Simulation summary

formula, symmetry, case, method, result, expt.
CdSiSe2S, P42/mnm, -, "r2SCAN with independent particles and HSE06's gap, at 589 nm", birefringence Δn at 589 nm for a photon energy below the direct gap 0.089; refractive index n at 589 nm (below the direct band gap) 2.35, -
Zn4In3N5F2, I-4m2, -, r2SCAN+rVV10, heat of formation -0.6 eV atom⁻¹, -
RbAl(SO3)(OH)2, Ama2, -, DFT-r2SCAN, V/N 12 Å^3/atom, -
CaTeBrF, P4/nmm, -, "r2SCAN+rVV10, from the optical spectrum", conduction-electron plasma energy 2.73 eV, -
layered LiRhO2, -, element: Li, "r2SCAN, harmonic", "lowest optical phonon frequency ω_opt(Γ) in r2SCAN (< 0 if imaginary) 153 1/cm; frequency of the top phonon branch at Γ at the r2SCAN level, ignoring LO-TO splitting 523 1/cm; min. cell-doubling phonon freq. (r2SCAN, imaginary as negative) 60 1/cm; largest imaginary phonon frequency (r2SCAN, given as negative, 0 if none) 0 1/cm; maximum phonon frequency (r2SCAN) 627 1/cm; phonon DOS centroid (r2SCAN) 359 1/cm", -
Ba2Pt2I (barium platinum iodide), P63/mmc, -, r2SCAN+rVV10, heat of formation -1.2 eV atom⁻¹, -
ZnIn2Se4 (zinc indium selenide), R3m, -, DFT-HSE06, calculated min. direct gap 0.73 eV, "ZnIn2Se4 (alloy, I-42m): smallest direct gap = 1.82 eV"
Sr2PtH4 (strontium platinum hydride), I4/mmm, "temperature: 600, bands: hse06, carriers: electrons, doping: 20", perturbation theory (r2SCAN), high-frequency dielectric constant used as input to AMSET 7.8, -
NbHS2, P63/mmc, -, DFT-HSE06, calculated band-gap energy 2.3 eV, -
SrOsPH, P4/nmm, -, r2SCAN+rVV10, total magnetic moment per atom 0.0 Bohr magnetons per atom, -
CuAlSi2P4, I-4, temperature: 300, DFT-r2SCAN, "four-phonon contribution to the total scattering rate of heat-carrying phonons at 300 K (BTE, r2SCAN) 5 %; MFP below which phonons contribute 50% of κ_lat at 300 K (r²SCAN, BTE) 441.7 nm", -
MgCdGeSe4, Pnma, -, DFT-r2SCAN, V/N 25 Å^3/atom, -